| compound | symmetry | system | theory | remark | theoretical band gap [eV] | observed |
|---|---|---|---|---|---|---|
| orthorhombic Br1 S1 Sb1 | Pnma, No. 62 | r2SCAN+rVV10 optimized structure | G0W0@HSE06 | - | 2.80 | band gap 2.2 eV |
| defect chalcopyrite CdGa$_2$S$_4$ | - | at the r2SCAN geometry | G0W0@PBE | - | 3.43 | band gap 3.44 eV (single crystal, photoelectric measurements) |
| tetragonal O1 S6 Sn2 Sr2 Zn1 | P$\bar{4}$2$_1$m, No. 113 | at the r2SCAN geometry | HISS | - | 3.67 | band gap 3.52 eV (tetragonal) |
| spinel ZnCo$_2$O$_4$ | - | - | GGA-PBE | - | 0.75 | ZnCo2O4 (Fd-3m): optical gap 2.26 eV (film, optical transmission) |
| B1 RbF | - | at the r2SCAN geometry | DD-RSH-CAM with spin-orbit coupling | - | 11.77 | band gap 10.3 eV (rock salt, mostly low-temperature values) |
| Zn2MoO4(TeO3) | P21 | on the r2SCAN structure | B3LYP | - | 5.15 | - |
| monoclinic Au1 I3 Rb1 | C2/m, No. 12 | r2SCAN+rVV10 optimized structure | G0W0@r2SCAN | - | 1.03 | band gap 1.11 eV (distorted double perovskite, monoclinic, powder absorption spectroscopy) |
| monoclinic Br2 Hg3 Se2 | C2/m, No. 12 | r2SCAN+rVV10 optimized structure | LC-ωPBE | - | 7.00 | band gap 2.22 eV (direct) |
| orthorhombic Ir2 S3 | Pbcn, No. 60 | - | r2SCAN+D3 | - | 1.11 | - |
| pyrochlore Nd$_2$Zr$_2$O$_7$ | - | - | B3LYP | 4f levels left out | 5.55 | - |
| nichromite (NiCr$_2$O$_4$) | - | - | r2SCANh | - | 2.84 | optical gap 1.8 eV (spinel, ceramic, 298 K, UV-Vis absorption) |
| Eu3S4 | I-43d | - | BLYP | - | 0.00 | optical gap 1.7 eV (Th3P4 type, optical absorption edge) |
| orthorhombic Cs2 Hg3 S4 | Ibam, No. 72 | r2SCAN+rVV10 optimized structure | DD-RSH-CAM with spin-orbit coupling | - | 3.55 | band gap 2.81 eV (direct) |
| orthorhombic Bi2 O5 Sr2 | Pnma, No. 62 | at the r2SCAN geometry | HISS | - | 3.57 | - |
| orthorhombic Cs2 Ge3 Mg1 Se8 | P2$_1$2$_1$2$_1$, No. 19 | - | revPBE+D3 | - | 1.43 | band gap 2.04 eV (orthorhombic) |
| monoclinic Al1 O8 Te2 V1 | P2$_1$/c, No. 14 | - | HSE06+D3 | - | 4.03 | band gap 2.9 eV (UV-vis diffuse reflectance) |
| pyrite-type OsS2 | Pa-3 | - | BLYP | - | 0.00 | optical gap 2.0 eV (298 K) |
| scheelite-type PbMoO$_4$ | - | at the r2SCAN geometry | QSGW | - | 4.95 | - |
| orthorhombic Fe1 O4 S1 | Pnma, No. 62 | - | r2SCANh | - | 2.83 | - |
| rock salt AgCl | - | - | LAK | - | 1.86 | band gap 3.0 eV |
| In1 P1 | - | r2SCAN+rVV10 optimized structure | r2SCAN0 | - | 2.27 | band gap 1.42 eV (zincblende, direct) |
| CrP4 | C2/c | - | PBE+D3 | - | 0.00 | - |
| cubic Mo1 Na2 O4 | Fd$\bar{3}$m, No. 227 | - | HSE06+D3 | - | 6.19 | optical gap 4.57 eV (absorption edge from [F(R)hv]^2 plot, UV-Vis diffuse reflectance) |
| cubic B6 Sr1 | Pm$\bar{3}$m, No. 221 | single point on the HSE06 geometry | G0W0@HSE06 | - | 0.86 | band gap 1.15 eV (cubic hexaboride, single crystal, ARPES) |
| tetragonal Na1 O10 Te4 Y1 | P4$_2$/nbc, No. 133 | at the r2SCAN geometry | G0W0@HSE06 | - | 5.69 | - |
| monoclinic Br2 La1 S2 Sb1 | P2$_1$/c, No. 14 | - | vdW-DF-cx | - | 2.06 | - |
| spinel Sn3N4 | Fd-3m | - | r2SCAN0 | - | 2.89 | band gap 1.55 eV (γ, spinel) |
| scheelite SrWO$_4$ | - | at the r2SCAN geometry | HISS | - | 6.86 | - |
| cubic Gd$_2$O$_3$ | - | - | GGA-PBE | - | 3.10 | band gap 5.3 eV (approximate) |
| Ba5Ta4O15 | P-3m1 | on the r2SCAN structure | mTASK | - | 4.43 | band gap 4.06 eV (undoped) |
| tetragonal Au1 I1 | P4$_2$/ncm, No. 138 | - | r2SCAN+rVV10, corrected for spin-orbit coupling | - | 1.38 | - |
| HgIn2S4 | Fd-3m | - | HSE06+D3 | - | 1.68 | band gap 2.0 eV (spinel, 300 K, direct, optical) |